SnSi$_{5}$ (#156), biaxial ε$_{∥}$ = +2.4%, (0001) plane by TPSS -> volume 23.4 Å³ per atom
AgTlTe (Pnma), +1.6% biaxial strain in the (001) plane by PET-OMAD-S (machine-learned potential) -> volume 26.9 Å³ per atom [measured: unstrained AgTlTe (Pnma): volume = 27.44 Å³/atom (diffraction)]
TiWO$_{5}$ (#31), -2% strain applied along the [010] axis by PET-OMAD-S (machine-learned potential) -> volume 12.9 Å³ per atom
TaMoS$_{2}$Se$_{2}$ (#156) by PBE+D3(BJ) -> volume 19.2 Å³ per atom
Ru2NbVN4 (Cm), -1.2% biaxial strain in the (001) plane by PET-OMAD-S (machine-learned potential) -> volume 9.6 Å³ per atom
TaNbP$_{2}$ (#187) by r²SCAN+rVV10 -> volume 15.8 Å³ per atom
Pt$_{3}$IrAl$_{4}$ (#146) by PBEsol -> volume 14.3 Å³ per atom
Mn$_{4}$CoGeC$_{2}$ (#42) by PBE -> volume 9.7 Å³ per atom
Fe$_{2}$Co$_{5}$Pt$_{3}$ (#156) by PBEsol -> volume 12.3 Å³ per atom
Li$_{2}$AuSn (#216), at 3 GPa by SCAN -> volume 15.8 Å³ per atom [measured: Li2AuSn (F-43m) at ambient pressure: volume = 16.68 Å³/atom (diffraction)]
CuZnO$_{2}$ (#115) by r²SCAN+rVV10 -> volume 11.4 Å³ per atom
Ba$_{2}$ZrTiO$_{6}$ (#99), biaxial ε$_{∥}$ = +1.5%, (110) plane by PBE -> volume 14.5 Å³ per atom
L12 Ni$_{3}$Pt (#221) by MEAM (force field) -> volume 12.0 Å³ per atom
In3GaN4 (Pm), -2% biaxial strain in the (001) plane by PBEsol+D3(BJ) -> volume 14.1 Å³ per atom
VSi (#225) by LDA -> volume 13.8 Å³ per atom
Fe$_{2}$CoPdNi$_{4}$ (#47), -2.25% strain applied along the [010] axis by PET-OMat-S (machine-learned potential) -> volume 11.6 Å³ per atom